crystal  symmetry  system  functional  remark  result  expt.
intermetallic Sc$_{12}$Co$_{6}$In  Im$\bar{3}$  (301) facet  r2SCAN  -  work function φ 3.21 eV  -
potassium lead iodide K$_{2}$Pb$_{3}$I$_{8}$  C2/m  -  r2SCAN+rVV10  -  modulus of rigidity (G) 3 GPa; Young's modulus E 9 GPa  -
spinel zinc chromite  -  -  r2SCAN+rVV10  -  max. atomic moment 2.40 μB; saturation magnetic polarisation J$_{s}$ 0.00 T; energy by which FM order is favored over the best competing order -41 meV per magnetic atom  -
gadolinium ruthenium oxide Gd$_{3}$RuO$_{7}$  Cmcm  -  r2SCAN+rVV10  -  calculated band gap 0.89 eV  -
calcium zinc phosphide Ca$_{2}$ZnP$_{2}$  Cmc2$_{1}$  (021) facet  r2SCAN  may be polar  surface energy per unit area 0.93 J/m²  -
rock-salt ScSb  Fm-3m  no spin  r2SCAN+rVV10  -  formation energy -1.13 eV atom⁻¹  ScSb (Fm-3m): formation enthalpy = -224 kJ/mol (298 K, direct synthesis calorimetry)
intermetallic Mn$_{2}$Al  I4/mmm  -  r2SCAN+rVV10  -  volume 13.3 Å^3/atom  -
intermetallic Y$_{2}$AgZn$_{16}$  R3m  (0001) facet  RPBE  on the YZn3 side of (0001), C next to Y, H to Y and Zn  RPBE energy barrier for dissociative chemisorption of CH$_{4}$(g) 1.502 eV; CH$_{4}$ dissociation TS energy (RPBE) 1.50 eV  -
silver mercury aluminum telluride AgHg$_{2}$AlTe$_{4}$  I$\bar{4}$2m  (001) facet  r2SCAN  on (001), nearest to Hg and Te  r2SCAN activation energy for H$_{2}$ dissociation from the gas phase 1.56 eV; r2SCAN dissociative adsorption energy of H$_{2}$ (adjacent fragments) 0.92 eV; TS energy for H$_{2}$ bond scission calculated with the r2SCAN meta-GGA 1.56 eV  -
gadolinium tungsten oxide Gd$_{2}$W$_{4}$O$_{15}$  P2$_{1}$/c  neutral W vacancy ($\mathrm{V_{W}}$), W-rich growth conditions  r2SCAN  -  defect formation enthalpy ΔH$_{f}$ 11.80 eV  -
Bi3NbO7  C2221  -  HSE06  -  calculated band gap 3.09 eV  -
YWN3  C2/c  -  DD-r2SCANH with spin-orbit coupling  -  calculated band gap 3.68 eV  -
BiBO (BiB$_{3}$O$_{6}$)  C2  -  r2SCAN+rVV10  -  formation energy -2.33 eV atom⁻¹  -
Cu$_{2}$MgSiSeS$_{3}$  Pmn2$_{1}$  -  an optimally tuned hybrid (PBE-based, with a spin-orbit correction)  -  calculated band gap indirectness (E$_{dir}$ − E$_{g}$) from the optimally tuned hybrid 0.04 eV  -
titanium vanadium carbide TiV$_{5}$C$_{6}$  C2/m  -  r2SCAN  -  volume 9.1 Å^3/atom  -
calcium molybdenum oxide Ca$_{3}$MoO$_{6}$  P2$_{1}$/c  (001) facet, against: SiC  band alignment (HSE06, as a correction to r2SCAN)  from the mean of two faces 0.9 eV apart; about 0.8 eV more on a face of like energy  HSE06 hole injection barrier from cubic SiC -0.07 eV; min(CBO, VBO) vs. cubic SiC (HSE06, most stable face) -0.07 eV  -